Computed values

| compound | space group | case | expt. | theory | remark | result |
|---|---|---|---|---|---|---|
| VSiP | P4/nmm | on the lattice of TaSiP | - | DFT (PBEsol) | - | mean density of states in a window of roughly ±0.2 eV centred on EF 0.297 states/eV per atom; Hill shear modulus 87.12 GPa; Hill Young's modulus EH 199.9 GPa; elastic stiffness coefficient c11 240.8 GPa; elastic stiffness coefficient c12 42.86 GPa; elastic stiffness coefficient c13 12.78 GPa |
| rock-salt barium monoxide | Fm-3m | - | smallest direct gap 3.98 eV (NaCl type, single crystal, 2 K, direct gap at X point) | r²SCAN0 | - | theoretical Eg^dir 4.215 eV |
| Sn6CuTe2 | P-62m | - | - | SG4 | - | mean density of states in a window of roughly ±0.2 eV centred on EF 0.477 states/eV per atom |
| Pb₃HgZn₃S₇ (lead mercury zinc sulfide) | R3m | - | - | DFT (r2SCAN) | - | me* 0.87 m_e |
| Sr₃Al₂Ge₂ (strontium aluminum germanide) | Immm | - | - | DFT (PBEsol) | - | mean density of states in a window of roughly ±0.2 eV centred on EF 0.296 states/eV per atom |
| intermetallic Ru₄Ni₅Pt | Amm2 | - | - | DFT (r2SCAN) | - | cell volume per atom 12.2 Å3/atom |
| RbErS₂ (rubidium erbium sulfide) | R-3m | - | - | LDA (VWN) | - | magnetization M 0.75 Bohr magnetons per atom |
| AlGa₄NP₄ | R3m | (0001) in-plane biaxial strain of -1.5% | - | hybrid DFT (HSE06) | - | cell volume per atom 17.9 Å3/atom |
| Ag₂HgGeS₂Te₂ | Fmm2 | - | - | DFT (r2SCAN) | - | cell volume per atom 27.7 Å3/atom |
| FeS₆F₂ | P-1 | FM state | - | hybrid DFT (HSE06) | - | theoretical energy band gap 2.51 eV |
| Fe₆C₃N₂ | R-3m | at 6 GPa | - | DFT (PBEsol) | - | mean density of states in a window of roughly ±0.4 eV centred on EF 0.757 states/eV per atom |
| NiTiO₃ (nickel(II) titanate) | R32 | ε_biax = -4.5% in the (0001) plane, all other strains zero | unstrained NiTiO3 (R-3): saturation moment per atom 0.446 μB (in a saturating field, 1.5 K, pulsed-field magnetisation) | hybrid DFT (HSE06) | not the ground state | magnetization M 0.40 Bohr magnetons per atom |
| LiGe₂P₃ | Imm2 | - | - | PET-OMAD-S (machine-learned potential) | without LO-TO splitting | highest Γ-point phonon frequency 454 cm^-1 |
| Ba2BiTaO6 | Amm2 | - | - | rSCAN | doubtful: it includes the strain energy of another functional's geometry | ΔHf -2.69 eV per atom |
| V₂Se₃Te | P-6m2 | - | - | r²SCAN+rVV10 | - | mean density of states in a window of roughly ±0.4 eV centred on EF 0.321 states/eV per atom; DOS spin polarization near EF 7.92 %; largest on-site spin moment 1.188 μB |
| Pb₃Hg₂S₃Te₂ | I-4m2 | - | - | PET-MAD-S 1.6 (machine-learned potential) | - | ΔHf -0.29 eV per atom |